DFT results

| Compound | Space group | System | experiment | Theory | Volume [Å³/atom] |
|---|---|---|---|---|---|
| TiO2 | C2/m | - | TiO2 (P42/mnm): volume = 10.39 Å³/atom (diffraction) | DFT (r2SCAN) | 11 |
| CuAu-ordered In0.5Ga0.5Sb | - | - | - | r2SCAN+rVV10 | 32 |
| triclinic CsRbPdGe2 | P-1 | - | - | r2SCAN+rVV10 | 31 |
| hexagonal LaO(NO3) (lanthanum oxynitrate) | P-62m | - | - | DFT (r2SCAN) | 13 |
| cubic Tl2Fe2O7 | Fd-3m | - | - | DFT (r2SCAN) | 11 |
| thenardite-type cadmium orthosilicate | - | - | - | hybrid DFT (HSE06) | 13 |
| hexagonal RbSc7Ta2B16O2 | P-6m2 | - | - | r2SCAN+rVV10 | 10 |
| Fe2CoB2 | P4/mbm | - | - | DFT (r2SCAN) | 9 |
| cubic Pb2BiIr3O11 | Pn-3 | - | - | DFT (r2SCAN) | 13 |
| cubic Tm4RhIn | F-43m | - | - | DFT (r2SCAN) | 25 |
| rhombohedral Tl3SbS3 | R3m | - | - | r2SCAN+rVV10 | 28 |
| orthorhombic Ca3Cd2As2Se2 | Pnnm | - | - | DFT (r2SCAN) | 26 |
| tetragonal PaPd6Bi | P4/mmm | - | - | DFT (LDA) | 17 |
| orthorhombic LaRh2B2 | Fddd | - | - | DFT (r2SCAN) | 15 |
| tetragonal Mg2ZnO3 | P4/mmm | - | - | hybrid DFT (HSE06) | 9 |
| triclinic AgAl7F24 | P-1 | non-spin-polarized | - | r2SCAN0 | 11 |
| orthorhombic CuAlI4 | I222 | - | - | hybrid DFT (HSE06) | 47 |
| monoclinic CuCr2Cl6 | Cm | - | - | DFT (r2SCAN) | 22 |
| trigonal BaFe6Co6Sn6 | P-3 | - | - | DFT (r2SCAN) | 18 |
| tetragonal Y10Ir3Pd27 | I4/m | - | - | DFT (r2SCAN) | 17 |
| monoclinic BeThPO4N | P21/c | - | - | DFT (r2SCAN) | 12 |
| orthorhombic Ca2AgN | Cmcm | - | - | DFT (PBEsol) | 20 |
| La4ThAu2Bi | I4/mcm | - | - | r2SCAN+rVV10 | 31 |
| double perovskite barium indium niobate | - | - | - | DFT (r2SCAN) | 14 |